{"formula": "CuC₄N₂H₄Cl₂", "sg": "C2/m, monoclinic", "case": "at a pressure of 6 GPa", "xc": "HSE06+D3(BJ)", "largest local spin magnetic moment μ_spin [μ_B]": 0.685}
{"formula": "Ti-Rh-Au compound TiRhAu", "sg": "C2/c, monoclinic", "xc": "vdW-DF-C09", "remark": "doubtful: it includes the strain energy of another functional's geometry", "heat of formation [eV per atom]": -0.5}
{"formula": "ZrRh2Cu", "sg": "Fm-3m", "xc": "HISS+SOC", "DOS within ~0.2 eV of EF [states/eV per atom]": 0.409, "average Fermi velocity [10⁵ m/s]": 6.441}
{"formula": "Sn5C4Ge", "sg": "Cm", "xc": "SG4", "DOS within ~0.2 eV of EF [states/eV per atom]": 0.079}
{"formula": "zirconium silicide (ZrSi₂)", "sg": "P6₄22, hexagonal", "case": "lattice fixed to that of TaSi₂", "xc": "r2SCAN", "phonon-limited in-plane resistivity ρab at 300 K [micro-ohm cm]": 20.18, "phonon-limited resistivity along the c axis at 300 K [micro-ohm cm]": 33.72, "λ": 0.567, "electronic mean free path at T = 300 K [nm]": 5.948, "measured": "unstrained ZrSi2 (Cmcm): resistivity = 35 μΩ cm (295 K); unstrained ZrSi2 (phase not stated): resistivity = 35 μΩ cm (single crystal, high-purity bulk)"}
{"formula": "Heusler HfCo₂Ga", "case": "uniaxially strained by -3% along [111], zero transverse strain", "xc": "AM05", "net magnetization [μB/atom]": 0.2, "measured": "unstrained HfCo2Ga (Fm-3m): saturation moment per atom = 0.15 μB"}
{"formula": "fcc Ag", "xc": "AM05", "atomic volume [Å³ per atom]": 17, "measured": "volume = 17.06 Å³/atom (diffraction)"}
{"formula": "open-framework Si (Si24)", "case": "applied [010]–[001] shear of +2.25%", "xc": "r2SCAN+rVV10", "calculated E_gap [eV]": 0.6, "measured": "unstrained Si (open-framework Si24, Cmcm): band gap = 1.3 eV (quasidirect)"}